First-principles data

InKP<sub>2</sub>S<sub>7</sub> (C2, no. 5) / DFT-PBE / cell length a 8.908 angstrom / unit cell dimension b 10.15 angstrom / c-axis length 6.805 angstrom [experiment: a = 8.751, b = 9.969, c = 6.315 Å (X-ray diffraction on a twinned crystal, on the paper's own axes)]
ordered GeS<sub>0.5</sub>Se<sub>0.5</sub> (Pm, no. 6), As atom occupying a Se lattice site (site 2 of 3), 25% As doping / r2SCAN+rVV10 / cell length a 4.491 angstrom / unit cell dimension b 7.324 angstrom / c-axis length 10.70 angstrom / average of the 3 shortest interatomic distances from the doping site 2.494 angstrom / volumetric strain based on volume per atom -2.233 %
corundum-type indium oxide / DFT-PBEsol / cell length a 5.501 angstrom / c-axis length 14.50 angstrom / theoretical density 7.280 g/cm3 / average nearest-neighbour interatomic distance 2.125 angstrom / shortest interatomic distance 2.125 angstrom [experiment: a = 5.487, c = 14.51 Å (α, corundum), density 7.31 g/cm³ (rhombohedral, calculated from the unit cell)]
ordered ZrS<sub>1.5</sub>Te<sub>0.5</sub> (P3m1, no. 156), +3% biaxial strain in the (0001) plane, indexed on the ordered cell / PBE+D3(BJ) / cell length a 3.702 angstrom / c-axis length 12.11 angstrom
ordered AlP<sub>0.5</sub>As<sub>0.5</sub> (R3m, no. 160), Ga atom occupying an Al lattice site (next to 4 As), 1 out of 16 / DFT-PBE / cell length a 3.973 angstrom / c-axis length 38.91 angstrom / average of the 4 shortest interatomic distances from the doping site 2.466 angstrom / volumetric strain based on volume per atom 0.055 %
HgZrS3 (R-3c) / DFT-PBEsol / cell length a 6.594 angstrom / c-axis length 17.65 angstrom / theoretical density 5.816 g/cm3 / average nearest-neighbour interatomic distance 2.487 angstrom / shortest interatomic distance 2.473 angstrom
Na5MnO4 (Pmn21) / DFT-PBE / cell length a 7.850 angstrom / unit cell dimension b 6.068 angstrom / c-axis length 5.881 angstrom
S<sub>5</sub>SeSn<sub>3</sub> (P3m1, no. 156), Br atom occupying a S lattice site (site 2 of 5), 1 out of 20 / PBE+D3(BJ) / cell length a 3.710 angstrom / c-axis length 17.70 angstrom / average of the 3 shortest interatomic distances from the doping site 2.866 angstrom / volumetric strain based on volume per atom 1.249 %
titanium dioxide (P3<sub>1</sub>21, no. 152), N atom occupying an O lattice site, 1 out of 18 / DFT-PBE / cell length a 5.747 angstrom / c-axis length 6.377 angstrom / average of the 2 shortest interatomic distances from the doping site 1.904 angstrom / volumetric strain based on volume per atom 0.902 %
ordered Sc<sub>0.6</sub>In<sub>0.4</sub>N (R-3m, no. 166), Ti atom occupying a Sc lattice site (site 1 of 2), 16.7% Ti doping / DFT-PBEsol / cell length a 3.196 angstrom / c-axis length 39.05 angstrom / average of the 6 shortest interatomic distances from the doping site 2.184 angstrom / volumetric strain based on volume per atom -1.918 %
AlGaInO<sub>6</sub>Y (R3, no. 146), Mg atom occupying an In lattice site, 1 out of 4 / DFT-PBEsol / cell length a 5.259 angstrom / c-axis length 13.27 angstrom / average of the 6 shortest interatomic distances from the doping site 2.159 angstrom / volumetric strain based on volume per atom -0.760 %
ordered NiGe<sub>0.5</sub>Si<sub>0.5</sub> (P2<sub>1</sub>/m, no. 11) / DFT-PBE / cell length a 5.253 angstrom / unit cell dimension b 3.436 angstrom / c-axis length 5.753 angstrom / theoretical density 6.977 g/cm3 / average nearest-neighbour interatomic distance 2.316 angstrom / ∠(a, c) of the conventional cell 90.03 deg